Simulation summary

With GW (G0W0@PBE), we obtain for WMoSSe3 (#11) (under an applied pressure of 0.5 GPa) a calculated bandgap of 1.20 eV. In the lab, SiO2 (P41212) shows a density of 2.26 g/cm³ (cristobalite, X-ray density, phase in fly ash sintered at 1200 C, X-ray diffraction) and a = 4.97, c = 6.93 Å (α-cristobalite, 298 K). Calculations on alpha-cristobalite SiO2 (P41212) with r2SCAN meta-GGA (remark: doubtful) yield a ρ of 2.308 g/cc and a lattice parameter a of 4.993 Å. Calculations on KNaLiCu3P2 (#160) with vdW-DF-cx yield an electron band mass of 0.12 m₀. Calculations on RbNa2Li3P2 (#166) with PET-OMAD-S (machine-learned potential) yield a bulk modulus B0 of 21 GPa. Calculations on Nb6GaSn (#200) with SevenNet-0 (machine-learned potential) yield a formation energy of -0.19 eV per atom. With HSE06 hybrid DFT, we obtain for MgCdSe2 (#122) a calculated bandgap of 2.50 eV. Calculations on CrNi3 (#47) with PBEsol+DMFT yield a largest lasting magnetic moment of any d shell in the paramagnetic regime of 0.960 Bohr magnetons, a maximum short-time (τ = 0) d-shell moment of 2.269 Bohr magnetons and a quasiparticle mass enhancement of 1.819. With PET-OMat-S (machine-learned potential), we obtain for iron distannide (FeSn2) (#70) a bulk modulus B0 of 82 GPa. Calculations on TiMo3 (#225) (under an applied pressure of 5 GPa) with vdW-DF2 yield a bulk modulus B0 of 214 GPa. With PET-OMat-S (machine-learned potential), we obtain for CdSnSTe (Cm) (at 1.5 GPa) a cell volume per atom of 26.4 Å³ per atom. In the lab, MoO3 (rhombic, Pnma) shows a density of 4.7 g/cm³. Calculations on MoO3 (Cmcm) with rVV10 yield a lattice parameter a of 3.790 Å, a c lattice constant of 3.766 Å, a ρ of 4.651 g/cc and an average nearest-neighbor distance of 1.811 Å. With DFT-LDA, we obtain for Ti2VNi3 (R-3m) (+2% uniaxial strain along [1-100], other dimensions held) an average DOS within approximately ±0.2 eV of the Fermi level of 1.404 states/eV per atom. With PBEsol+DMFT, we obtain for TaMoCo4Al2 (#123) (+1.5% biaxial strain parallel to (001)) a largest lasting magnetic moment of any d shell in the paramagnetic regime of 0.573 Bohr magnetons, a maximum short-time (τ = 0) d-shell moment of 1.764 Bohr magnetons and a quasiparticle mass enhancement of 1.954. Experiment gives unstrained CdO (Fm-3m) a volume of 12.95 Å³/atom (diffraction). Calculations on cadmium(II) oxide (CdO) (#225) (-2% biaxial strain parallel to (001)) with DFT (PBEsol) yield a cell volume per atom of 12.7 Å³ per atom. As measured, MgNi2 (P63/mmc) has a volume of 13.29 Å³/atom (diffraction). Calculations on MgNi2 (#62) with HSE12s yield a cell volume per atom of 12.3 Å³ per atom. Calculations on CrHf2Pd (#225) with LDA (VWN) yield an average DOS within approximately ±0.2 eV of the Fermi level of 0.754 states/eV per atom. With DFT (PBEsol), we obtain for CrTi2HfC2N2 (#8) (Cm configuration, 29% heteroatomic pairs) a calculated bandgap of 0.00 eV. With PBEsol+DMFT, we obtain for IrCo3 (#44) (+0.8% biaxial strain parallel to (001)) a calculated bandgap of 0.00 eV. Calculations on Y4Si5Ge (#12) with r2SCAN meta-GGA yield an average DOS within approximately ±0.2 eV of the Fermi level of 0.253 states/eV per atom. Calculations on Pt5Li (P4/mmm) with r2SCAN meta-GGA yield a cell volume per atom of 14.7 Å³ per atom. Calculations on C8H6Se2 (#14) with GLLB-SC yield a calculated direct band gap of 3.755 eV. With PBEsol+DMFT, we obtain for Y7Ni2TeSe (#44) (uniaxial [001] strain of -1%) a largest lasting magnetic moment of any d shell in the paramagnetic regime of 0.032 Bohr magnetons, a maximum short-time (τ = 0) d-shell moment of 1.035 Bohr magnetons and a quasiparticle mass enhancement of 1.032. With optPBE-vdW, we obtain for MnNi2In3 (#123) a magnetic moment of 0.00 Bohr magnetons per atom. With DFT-LDA, we obtain for wurtzite zinc polonide (+2% biaxial strain parallel to (0001)) a strain energy Es of 6.955 meV atom⁻¹ and a ⟨σ∥⟩ (tension positive) of 1.761 GPa. With r2SCAN+rVV10, we obtain for C3H5NTe2 (#2) (remark: doubtful) a directional harmonic mean hole mass ⟨1/mh*⟩⁻¹ of 2.188 m₀. With rev-vdW-DF2, we obtain for ruthenium(VIII) oxide (RuO4) (#15) (uniaxial [100] strain of -0.75%) a cell volume per atom of 15.2 Å³ per atom. Calculations on Y2NiAl4Ge2 (#139) with optPBE-vdW yield a cell volume per atom of 18.7 Å³ per atom. With HSE12s, we obtain for manganese(II) hexafluorotitanate (MnTiF6) (#2) (-2% biaxial strain parallel to (010)) a maximum atom-resolved spin moment of 4.458 Bohr magnetons. Calculations on Zr2Mo3WO16 (#1) (-1% biaxial strain parallel to (001)) with DFT (PBEsol) yield a cell volume per atom of 12.7 Å³ per atom. With EAM (force field), we obtain for Al4Ni3Ag (#115) a cell volume per atom of 14.9 Å³ per atom. With HSE06 hybrid DFT, we obtain for PbHgTe2 (#38) an average DOS within approximately ±0.2 eV of the Fermi level of 0.398 states/eV per atom. Calculations on GeSbTe3 (R3m) with DFT-LDA yield an average DOS within approximately ±0.2 eV of the Fermi level of 0.504 states/eV per atom.